crystal & symmetry & case & method & remark & result & experimental value \\
\hline
Nb2Ta5 & #139 & - & MS1 & - & calculated band gap 0.00 eV & - \\
MoTi3C3N & #160 & -2.25% (10-10) biaxial strain & PET-MAD-S 1.6 (machine-learned potential) & - & energy relative to the unstrained structure 16.63 meV atom⁻¹; average in-plane stress (tensile positive) -12.13 GPa & - \\
RuLaSr2O6 & #123 & in the Sr2ScRuO6 lattice & GGA-PBEsol & - & mean density of states in a window of roughly ±0.2 eV centred on EF 0.658 states/eV per atom & - \\
elemental phosphorus & #205 & - & r2SCAN+D3(BJ) & - & calculated band gap 1.79 eV & P (orthorhombic black phosphorus (A17), Cmce): band gap = 0.35 eV \\
Pd3Pt3Sc2 & #47 & - & LDA (VWN) & - & mean density of states in a window of roughly ±0.2 eV centred on EF 0.819 states/eV per atom & - \\
RuNb3 & #63 & - & r2SCAN+rVV10 & - & calculated band gap 0.00 eV & - \\
Pb3HgSe2Te2 & #65 & - & vdW-DF2 & - & mean atomic volume 35.0 Å³ per atom & - \\
ilmenite-type ZnGeO3 & R-3 & - & r²SCAN & - & orientationally averaged effective hole mass (harmonic average) 2.121 mₑ & - \\
FeLiS2 & #122 & - & r²SCAN & - & mean atomic volume 19.6 Å³ per atom & - \\
Pd4Mn & #2 & under uniaxial strain of -0.5% in the [010] direction & DFT-LDA & - & net magnetic moment μ 0.00 μB/atom & - \\
As2SeSBr2 & #6 & - & rev-vdW-DF2 & - & mean atomic volume 25.9 Å³ per atom & - \\
full-Heusler SnCo2V & - & - & GGA-PBEsol & - & mean atomic volume 13.1 Å³ per atom & volume = 13.46 Å³/atom (diffraction) \\
laitakarite (Bi4Se3) & #166 & under uniaxial strain of +1.2% in the [11-20] direction & r2SCAN+D3(BJ)-ATM & - & energy relative to the unstrained structure 0.737 meV atom⁻¹; uniaxial stress σ (positive in tension) 0.619 GPa & - \\
Sc4PSeS2 & #10 & - & r²SCAN & - & mean atomic volume 18.7 Å³ per atom & - \\
PbInScBr6 & #149 & - & r²SCAN & - & orientationally averaged effective hole mass (harmonic average) 1.554 mₑ; Voigt–Reuss–Hill shear modulus 4.52 GPa; polycrystalline Young's modulus (Hill) 12.38 GPa; C11 29.14 GPa; C12 21.01 GPa & - \\
C6Al2Cl10N2S4 & P-1 & - & r2SCAN+D3(BJ) & - & calculated lowest direct band-gap energy E_dir 0.913 eV & - \\
ordered Hf0.6Ti0.4Se1.4Te0.6 & #156 & - & r2SCAN+rVV10 & - & mean density of states in a window of roughly ±0.4 eV centred on EF 0.304 states/eV per atom & - \\
CoCu3Al3 & R3m & - & HSE & - & mean density of states in a window of roughly ±0.2 eV centred on EF 0.249 states/eV per atom; degree of spin polarisation around EF -20.93 %; largest single-site spin moment (m_max) 1.779 μ_B & - \\
PdZr6Se2 & #189 & at 10 GPa & r²SCAN & - & mean atomic volume 18.8 Å³ per atom & - \\
FeSr2O3Cl & #129 & in the Ca2FeO3Cl lattice & r2SCAN+D3(BJ) & - & mean NN distance 2.195 angstrom; average Sr-site bond length (first coordination sphere) 2.458 angstrom & - \\
ZnCoBa2O2S2 & #156 & - & CHGNet 0.3.0 (machine-learned potential) & - & bulk modulus K 49 GPa & - \\
PbSn3Zn6Sr3Ge2 & #42 & - & vdW-DF3-opt1 & - & mean density of states in a window of roughly ±0.4 eV centred on EF 0.300 states/eV per atom & - \\
ScSrBa2O6 & #225 & at 6 GPa & GGA-PBEsol & - & mean density of states in a window of roughly ±0.2 eV centred on EF 1.353 states/eV per atom & - \\
CaMnPH & P63mc & - & SevenNet-l3i5 (machine-learned potential) & not the ground state & Voigt–Reuss–Hill shear modulus 32.33 GPa; polycrystalline Young's modulus (Hill) 76.59 GPa; C11 82.75 GPa; C12 25.30 GPa; C13 15.64 GPa; C33 85.71 GPa & - \\
ordered In0.4Al0.6N & #12 & +1% (001) biaxial strain & TM & - & conduction-band effective mass 0.21 mₑ & - \\
InAlPSb & Pmc21 & - & GGA-PBEsol & - & formation energy from the elements -0.18 eV atom⁻¹ & - \\
dilead silicate & #62 & at 2.5 GPa & r²SCAN & - & mean atomic volume 14.6 Å³ per atom & Pb2SiO4 (C2) at ambient pressure: volume = 16.01 Å³/atom (diffraction) \\
GdY3Cu2O8 & Amm2 & +1% uniaxial strain along [010] & GGA-PBEsol & - & cell length a 5.403 angstrom; b 5.471 angstrom; unit-cell edge length c 11.60 angstrom; crystal density 6.577 g/cm3; mean NN distance 2.100 angstrom; shortest O nearest-neighbour distance 1.922 angstrom & - \\
Ti2CoTe4 & #12 & - & GGA-PBEsol & - & cell length a 13.74 angstrom; b 3.765 angstrom; unit-cell edge length c 6.444 angstrom; crystal density 7.432 g/cm3; mean NN distance 2.617 angstrom; interaxial angle β in the conventional cell 117.0 deg & - \\
ordered W0.5Mo0.5S2 & #187 & - & rev-vdW-DF2 & - & formation energy from the elements -1.00 eV atom⁻¹ & - \\
Sc4YN5 & #166 & under uniaxial strain of +2% in the [1-100] direction, other dimensions fixed & r²SCAN & - & calculated lowest direct band-gap energy E_dir 1.178 eV & - \\
YDS & #227 & - & GGA-PBEsol & without LO-TO splitting & highest-frequency Γ mode without LO–TO splitting 758 cm⁻¹ & - \\